DFT results

As measured, BN (F-43m) has a shear modulus of 405 GPa (cubic, polycrystal, 298 K, binderless sintered, grain size 2-12 um), a Young's modulus of 890 GPa (cubic), a C11 of 820 GPa (cubic (c-BN)), a C12 of 190 GPa, a C44 of 480 GPa and a Poisson's ratio of 0.121 (cubic, 298 K, isotropic aggregate average from single-crystal elastic constants). Within PET-OMAD-S (machine-learned potential), cubic boron nitride is found to have a shear modulus (Hill average) of 337.1 GPa, a Young's modulus (Hill average) of 772.5 GPa, an elastic constant C11 of 707.3 GPa, an elastic constant C12 of 191.8 GPa, an elastic constant C44 of 403.4 GPa and a Poisson's ratio (Hill average) of 0.146.
In experiments on SrO (Fm-3m), the shear modulus is 60.7 GPa (240 K, Hill average of single-crystal elastic constants), the Young's modulus is 143 GPa (cubic, polycrystal, 293 K), the C11 is 160.1 GPa (rock salt, single crystal), the C12 is 43.5 GPa (cubic, single crystal, 300 K) and the C44 is 56 GPa. rock-salt SrO (Fm-3m) was studied in DFT (PBE), where its shear modulus (Hill average) equals 55.38 GPa, its Young's modulus (Hill average) equals 136.5 GPa, its elastic constant C11 equals 160.7 GPa, its elastic constant C12 equals 46.99 GPa and its elastic constant C44 equals 54.40 GPa.
Within PET-OMat-S (machine-learned potential), VTaN (#156) is found to have a shear modulus (Hill average) of 94.97 GPa, a Young's modulus (Hill average) of 251.1 GPa, an elastic constant C11 of 395.0 GPa, an elastic constant C12 of 140.3 GPa, an elastic constant C13 of 163.7 GPa and an elastic constant C33 of 393.9 GPa.
Within PET-OMAD-S (machine-learned potential), HfTi3H8 (I4/mmm) (remark: doubtful: it relaxed to a cell whose proportions differ from the given one's by over 8%) is found to have a shear modulus (Hill average) of 17.69 GPa, a Young's modulus (Hill average) of 51.04 GPa, an elastic constant C11 of 155.8 GPa, an elastic constant C12 of 147.5 GPa, an elastic constant C13 of 140.6 GPa and an elastic constant C33 of 165.0 GPa.
Within PET-OMAD-S (machine-learned potential), BeHgS₂ (#160) is found to have a shear modulus (Hill average) of 29.99 GPa, a Young's modulus (Hill average) of 78.65 GPa, an elastic constant C11 of 96.92 GPa, an elastic constant C12 of 43.00 GPa, an elastic constant C13 of 51.06 GPa and an elastic constant C33 of 161.0 GPa.
Experimentally, GeTe (R3m) at ambient pressure has a shear modulus of 23.4 GPa (ultrasonic pulse-echo time of flight). Experimentally, GeTe (rhombohedral, R3m) at ambient pressure has a Young's modulus of 58.5 GPa (ceramic, 300 K, derived from ultrasonic sound velocities). α-GeTe (R3m) (at 1.5 GPa) was studied in DFT (PBEsol), where its shear modulus (Hill average) equals 39.05 GPa, its Young's modulus (Hill average) equals 94.05 GPa, its elastic constant C11 equals 119.0 GPa, its elastic constant C12 equals 21.48 GPa and its elastic constant C13 equals 33.60 GPa.
inverse perovskite Sr₃NSb was studied in DFT (PBEsol), where its shear modulus (Hill average) equals 41.60 GPa, its Young's modulus (Hill average) equals 97.95 GPa, its elastic constant C11 equals 111.5 GPa, its elastic constant C12 equals 20.13 GPa and its elastic constant C44 equals 39.07 GPa.
HfPtSi (F-43m) was studied in RPBE, where its shear modulus (Hill average) equals 62.82 GPa, its Young's modulus (Hill average) equals 165.9 GPa, its elastic constant C11 equals 214.8 GPa, its elastic constant C12 equals 123.5 GPa and its elastic constant C44 equals 77.82 GPa.
Ga2AlNP2 (Imm2) was studied in SevenNet-l3i5 (machine-learned potential), where its shear modulus (Hill average) equals 39.15 GPa, its Young's modulus (Hill average) equals 102.1 GPa, its Poisson's ratio (Hill average) equals 0.304, its Vickers hardness (empirical estimate) equals 5.911 GPa, its longitudinal speed of sound in a polycrystal equals 5.909 km/s and its transverse speed of sound in a polycrystal equals 3.138 km/s.
SrCuP (P63/mmc) was studied in PET-OMAD-S (machine-learned potential), where its shear modulus (Hill average) equals 48.19 GPa, its Young's modulus (Hill average) equals 116.8 GPa, its elastic constant C11 equals 157.7 GPa, its elastic constant C12 equals 36.05 GPa, its elastic constant C13 equals 34.91 GPa and its elastic constant C33 equals 96.38 GPa.
Zn₄SO₃ (#215) was studied in DFT (PBEsol), where its shear modulus (Hill average) equals 37.67 GPa, its Young's modulus (Hill average) equals 102.5 GPa, its highest zone-centre vibration of the computed cell equals 466.6 cm⁻¹, its energy of mixing from ZnS and ZnO in the F-43m structure equals 74.15 meV/atom, its Poisson's ratio (Hill average) equals 0.360 and its longitudinal speed of sound in a polycrystal equals 5.720 km/s.
InTi₂Ge (#194) was studied in MACE-MPA-0 (machine-learned potential), where its shear modulus (Hill average) equals 28.34 GPa, its Young's modulus (Hill average) equals 77.45 GPa, its elastic constant C11 equals 105.1 GPa, its elastic constant C12 equals 81.70 GPa, its elastic constant C13 equals 93.94 GPa and its elastic constant C33 equals 148.4 GPa.
Within MACE-MPA-0 (machine-learned potential), rock-salt lanthanum monosulfide is found to have a shear modulus (Hill average) of 39.33 GPa, a Young's modulus (Hill average) of 101.6 GPa, an elastic constant C11 of 187.7 GPa, an elastic constant C12 of 28.07 GPa, an elastic constant C44 of 23.44 GPa and a Poisson's ratio (Hill average) of 0.292.
Experiment gives Mg3Bi2 (P-3m1) a shear modulus of 13.4 GPa (resonant ultrasound spectroscopy), a Young's modulus of 36 GPa (by resonant ultrasound spectroscopy), a longitudinal speed of sound of 3.12 km/s (polycrystal, resonant ultrasound spectroscopy) and a transverse speed of sound of 1.522 km/s (polycrystal, resonant ultrasound spectroscopy). Mg3Bi2 (C2/m) was studied in DFT (PBEsol), where its shear modulus (Hill average) equals 15.60 GPa, its Young's modulus (Hill average) equals 41.41 GPa, its highest zone-centre vibration of the computed cell equals 266.7 cm⁻¹, its Poisson's ratio (Hill average) equals 0.327, its longitudinal speed of sound in a polycrystal equals 3.204 km/s and its transverse speed of sound in a polycrystal equals 1.623 km/s.
RuRhAl2 (P4/mmm) (1 + 1 superlattice) was studied in PET-OMAD-S (machine-learned potential), where its shear modulus (Hill average) equals 108.1 GPa, its Young's modulus (Hill average) equals 274.1 GPa, its Poisson's ratio (Hill average) equals 0.268, its longitudinal speed of sound in a polycrystal equals 6.458 km/s, its transverse speed of sound in a polycrystal equals 3.637 km/s and its elastic Debye temperature equals 511.0 K.
Within PET-OMAD-S (machine-learned potential), antifluorite lithium selenide is found to have a shear modulus (Hill average) of 23.86 GPa, a Young's modulus (Hill average) of 57.94 GPa, an elastic constant C11 of 63.39 GPa, an elastic constant C12 of 18.98 GPa, an elastic constant C44 of 25.04 GPa and a Poisson's ratio (Hill average) of 0.214.